Computed values

| Compound | Space group | Functional | Result | measured |
|---|---|---|---|---|
| Sc$_{2}$BiTe | R3m | r2SCAN+rVV10 | magnetisation 0.070 T; spin polarisation at Fermi level 7 % | - |
| CaCu$_{3}$Mn$_{3}$RuO$_{12}$ | R-3 | r2SCAN+U | magnetisation 0.59 T; spin polarisation at Fermi level 25 % | - |
| Tl$_{4}$PuSe$_{4}$ | C2/m | r2SCAN+rVV10 | magnetisation 0.17 T | - |
| Ni$_{4}$Rh$_{2}$Cu$_{3}$ | C2/m | r2SCAN meta-GGA | magnetisation 0.52 T; spin polarisation at Fermi level -67 % | - |
| Na$_{2}$SrInF$_{8}$ | Pmmm | r2SCAN meta-GGA | magnetisation 0.072 T; spin polarisation at Fermi level -100 % | - |
| Rb$_{2}$PbPu$_{3}$O$_{12}$ | P-1 | r2SCAN+U | magnetisation 0.076 T | - |
| ZrTiFe2 | P4/mmm | r2SCAN meta-GGA | magnetisation 0.28 T; spin polarisation at Fermi level -32 % | - |
| La$_{2}$YGe$_{2}$ | P4/mbm | r2SCAN meta-GGA | magnetisation 0.080 T; spin polarisation at Fermi level 12 % | - |
| Hf$_{5}$MnRu$_{4}$ | P4/mmm | r2SCAN meta-GGA | magnetisation 0.008 T; spin polarisation at Fermi level -32 % | - |
| Ca3RuO6 | R-3 | r2SCAN meta-GGA | magnetisation 0.17 T; spin polarisation at Fermi level 100 % | - |
| Ag$_{2}$MnAlTe$_{4}$ | I-4 | r2SCAN+rVV10 | magnetisation 0.19 T; spin polarisation at Fermi level 100 % | - |
| K$_{4}$CuNi$_{3}$F$_{12}$ | Im-3m | r2SCAN+U | magnetisation 0.045 T | - |
| EuYAuTe$_{3}$ | Cmcm | r2SCAN+rVV10 | magnetisation 0.46 T | - |
| Y$_{2}$AuSi$_{2}$ | C2/m | r2SCAN meta-GGA | magnetisation 0.067 T; spin polarisation at Fermi level -45 % | - |
| MgFe2SbO6 | P1 | r2SCAN+U | magnetisation 0.11 T | - |
| CsCdZnF$_{6}$ | Imma | r2SCAN meta-GGA | magnetisation 0.076 T; spin polarisation at Fermi level -99 % | - |
| C$_{26}$H$_{30}$Co$_{2}$N$_{16}$O$_{6}$ | P-1 | r2SCAN+rVV10 | magnetisation 0.091 T | - |
| TiNi$_{14}$Ga | P4/mmm | r2SCAN meta-GGA | magnetisation 0.48 T; spin polarisation at Fermi level -74 % | - |
| MnAu2Sn6 | Immm | r2SCAN meta-GGA | magnetisation 0.19 T; spin polarisation at Fermi level 13 % | - |
| Cr2V4Se9 | C2/c | r2SCAN meta-GGA | magnetisation 0.54 T; spin polarisation at Fermi level 99 % | - |
| CrMn2Ni9 | P4/mmm | r2SCAN meta-GGA | magnetisation 1.27 T; spin polarisation at Fermi level -5 % | - |
| PaMnH5 | Immm | r2SCAN meta-GGA | magnetisation 0.019 T; spin polarisation at Fermi level 58 % | - |
| NiPt | Cmcm | r2SCAN meta-GGA | magnetisation 0.59 T; spin polarisation at Fermi level -72 % | Ni0.5Pt0.5 (alloy, Fm-3m): saturation moment per atom = 0.22 μB (average moment per atom) |
| Bi$_{2}$Cu$_{5}$B$_{4}$O$_{14}$ | P-1 | r2SCAN+U | magnetisation 0.039 T | - |